Computed values

* NpTe (Fm-3m): TASK electronic DOS in a window of about ±0.2 eV centered on the Fermi energy 2.210 states/eV per atom, average vF 0.981 10⁵ m/s, degree of spin polarisation around EF 91.69 %, maximum site-projected spin moment 4.433 μ_B
* O6ReW, nanosheet: r2SCAN electronic DOS in a window of about ±0.2 eV centered on the Fermi energy 0.279 states/eV per atom
* N3W2Zr2 (C2/m), ε_[100] = -0.8%, uniaxial: r2SCAN+SOC electronic DOS in a window of about ±0.2 eV centered on the Fermi energy 0.247 states/eV per atom
* C3La2V2 (C2/m): LDA electronic DOS in a window of about ±0.2 eV centered on the Fermi energy 0.669 states/eV per atom
* PtRhNiAl3 (P4mm), -1.2% uniaxial strain along [110]: PBEsol electronic DOS in a window of about ±0.2 eV centered on the Fermi energy 0.337 states/eV per atom
* Al2Ta (P6422): PBEsol electronic DOS in a window of about ±0.2 eV centered on the Fermi energy 0.686 states/eV per atom
* Hf2IrSi2 (C2/m): PBEsol electronic DOS in a window of about ±0.2 eV centered on the Fermi energy 0.464 states/eV per atom
* Ni2P2Y (P4/nmm), using the YIr2P2 cell parameters: r2SCAN electronic DOS in a window of about ±0.2 eV centered on the Fermi energy 0.392 states/eV per atom
* MoTe6V2 (C2/m), uniaxial ε_[100] = +1.5%, ε⊥ = 0: r2SCAN+D3(BJ) (remark: doubtful) electronic DOS in a window of about ±0.2 eV centered on the Fermi energy 0.353 states/eV per atom
* Ru3Si (Fm-3m): r2SCAN electronic DOS in a window of about ±0.2 eV centered on the Fermi energy 0.919 states/eV per atom, average vF 2.683 10⁵ m/s, degree of spin polarisation around EF 29.30 %, maximum site-projected spin moment 1.710 μ_B
* fcc Co, ε_[001] = -2%, uniaxial: HISS electronic DOS in a window of about ±0.2 eV centered on the Fermi energy 0.425 states/eV per atom, degree of spin polarisation around EF -58.00 %, maximum site-projected spin moment 1.940 μ_B [experiment: Co (cubic close-packed (fcc), nanocrystalline, Fm-3m): ordered moment = 1.8 μB (film, 21.6 nm, for Co, 300 K, SQUID magnetometry)]
* Sc2Ag (I4/mmm): PBEsol electronic DOS in a window of about ±0.2 eV centered on the Fermi energy 1.907 states/eV per atom, average vF 1.941 10⁵ m/s
* Co6MgTa (P4/mmm): PBEsol+SOC electronic DOS in a window of about ±0.2 eV centered on the Fermi energy 1.284 states/eV per atom, maximum site-projected spin moment 1.577 μ_B, largest orbital moment magnitude on any atom 0.131 μ_B
* TiCoNi2 (P4/mmm), +2% biaxial strain in the (001) plane: WC electronic DOS in a window of about ±0.2 eV centered on the Fermi energy 0.849 states/eV per atom, average vF 1.932 10⁵ m/s, degree of spin polarisation around EF -62.35 %, maximum site-projected spin moment 0.643 μ_B, strain-induced change in total energy 8.484 meV atom⁻¹, direction-averaged in-plane stress σip (positive for tension) 5.834 GPa
* PdPt4Ni3 (I4/mmm): r2SCAN electronic DOS in a window of about ±0.2 eV centered on the Fermi energy 0.861 states/eV per atom, degree of spin polarisation around EF -55.77 %, maximum site-projected spin moment 0.994 μ_B
* ordered IrGe0.5Si0.5 (P4/nmm): LDA electronic DOS in a window of about ±0.2 eV centered on the Fermi energy 0.721 states/eV per atom